[r2SCAN meta-GGA] Al8Cu3Zn2 (Cmmm): nearest neighbours (Zn–Al) = 2.50 Å, nearest neighbours (Cu–Al) = 2.52 Å
[r2SCAN meta-GGA] As4MgPd6 (P-6m2): states at the Fermi level per eV per atom of its element (Pd 4d) = 0.34, states at the Fermi level per eV per atom of its element (As 4s) = 0.078, states at the Fermi level per eV per atom of its element (As 4p) = 0.47
[r²SCAN shifted to the HSE06 gap+SOC] Ag3Bi2CsK2 (R-3m): calculated onset above band gap = 0.11 eV, onset of direct absorption at 10 per μm = 1.81 eV, direct absorption at 589 nm = 26 per μm, efficiency of an ideal solar cell 0.5 μm thick by direct absorption = 28.9 %
[r²SCAN+U] As3Fe2Li3O12 (P21/c): volume = 11.8 Å³/atom; vs measured: volume = 11.73 Å³/atom (diffraction)
[r2SCAN meta-GGA] OY3 (P6322): log moment slope with log volume = -0.22, hydrostatic bulk modulus = 69.6 GPa
[r2SCAN meta-GGA] Mn3Al5 (Cmmm): states at the Fermi level = 0.36 per eV per atom
[r2SCAN meta-GGA] Ba3O16P4Sb2 (C2/c): field gradient Vzz (Sb) = -34.3 ×10²¹ V/m², field gradient's asymmetry (Sb) = 0.20, quadrupole coupling size (Sb) = 450 MHz, highest NQR line (Sb) = 134 MHz
[r2SCAN meta-GGA] CaLuCuSe3 (Cmcm): hole mass (along c) = 0.56 m_e, hole mass (along a) = 0.86 m_e, hole mass (along b) = 2.0 m_e
[r²SCAN+U] Cl7K3Ni2 (I4/mmm): nearest neighbours (Ni–Cl) = 2.38 Å, nearest neighbours (K–Cl) = 3.13 Å
[r2SCAN meta-GGA] ordered In3.75Ga0.25Sn (P4/mmm): states at the Fermi level = 0.38 per eV per atom
[r²SCAN shifted to the HSE06 gap] NaLiPdO2 (Imm2): refractive index at long wavelengths = 2.03, electronic permittivity = 4.13, refractive index at 589 nm = 2.11, birefringence at long wavelengths = 0.241, birefringence at 589 nm = 0.266, Abbe number = 19
[r2SCAN meta-GGA] CuPd3Te (P21/m): interband ε2 (3 eV) = 10, interband ε2 (5 eV) = 6.3